First-principles data

Q: What does HSE give for the (112̄0) face of RbMnVBr₆ in P312 (10.0-Å-thick slab)?
A: The total magnetic moment per atom is 0.8 μB per atom.

Task: estimate the HSE result for neutral Ni on the Ir site (next to 9 Ir and 3 Ni) in Ir₃Ni in P6̄m2 (Ir-rich limit, 36-atom supercell) (remark: doubtful: it includes the strain energy of another functional's geometry).
Answer: defect formation enthalpy ΔHf -0.3 eV

Q: What does r²SCAN give for the (001) face of Y₅Bi₄S in I4/m (6.1-Å-thick slab) (remark: doubtful)?
A: The density of electronic states g(E) within roughly 0.2 eV on either side of the Fermi level is 0.334 states/eV per atom.

Q: What does HSE give for Mg₃IrAu₂ in P4/mmm (remark: doubtful: it includes the strain energy of another functional's geometry)?
A: The heat of formation is -0.5 eV/atom.

Q: What does HSE06+D3(BJ) give for a nanosheet of Nb₂WS₄Se₂ in Cm (1-layer-thick film) (remark: doubtful)?
A: The work function φ is 6.2 eV.

Task: estimate the GGA-PBEsol result for Ca replacing Sr (5-fold site) in Sr₅O₄ in I4/m (site fraction 1/20).
Answer: calculated largest energy gap near the Fermi level 1.811 eV and calculated E_LUMO − E_HOMO 0.000 eV

Task: estimate the BEEF-vdW result for a (101)-oriented film of BaMgAu (~12 Å thick, indexed on the ordered crystal's axes, outermost Au replaced by Si).
Answer: calculated band gap 0.0 eV

Q: What does HSE give for a neutral Zr-site vacancy (site 1 of 2) in Zr₂Ti₂CrN₅ in R3m (40-site supercell)?
A: The total magnetic moment per cell is 9.329 Bohr magnetons and the maximum spin magnetic moment on a single atom is 2.532 Bohr magnetons.

Task: estimate the GGA-PBEsol result for a neutral Sc vacancy in Sc2RhGa8 in P4/mmm (33-atom cell) (remark: doubtful: it relaxed to a cell whose proportions differ from the given one's by over 8%).
Answer: density of electronic states g(E) within roughly 0.4 eV on either side of the Fermi level 0.353 states/eV per atom

Q: What does HSE06+D3(BJ) give for Al replacing Hg in cinnabar-type mercuric oxide (site fraction 1/12)?
A: The calculated largest energy gap near the Fermi level is 1.392 eV and the calculated E_LUMO − E_HOMO is 0.000 eV.
Measurements on undoped HgO (Pnma) find a band gap of 1.9 eV (powder).

Q: What does HISS give for the (001) face of FeCo₄Ni₄ in I4/mmm (5.2-Å-thick slab) (remark: doubtful: the k-mesh, or the interpolation on it, may be too coarse)?
A: The work function φ is 4.3 eV.

Task: estimate the r²SCAN result for Sb replacing Se (site 2 of 2) in Cu₂Al₂SSe₃ in C2 (site fraction 1/18).
Answer: total magnetic moment per cell 1 Bohr magnetons and maximum spin magnetic moment on a single atom 0.176 Bohr magnetons

Q: What does HSE give for the (112̄0) face of Sr₂PtNiO₆ in R3̄ (11.1-Å-thick slab) (remark: doubtful: it includes the strain energy of another functional's geometry)?
A: The surface energy σ is 1.0 J m-2.

Q: What does r2SCANh give for a neutral S vacancy (site 2 of 3) in In2Ga2S3Se in R3m (32-atom cell)?
A: The calculated largest energy gap near the Fermi level is 1.129 eV and the calculated E_LUMO − E_HOMO is 1.129 eV.

Q: What does optB88-vdW give for HgZn₄SeS₃Te in Pm?
A: The calculated band gap is 0.0 eV.

Q: What does LDA give for the (100) face of BaPt₂Zn₄ in P4₂/mnm (11.8-Å-thick slab)?
A: The calculated band gap is 0.0 eV.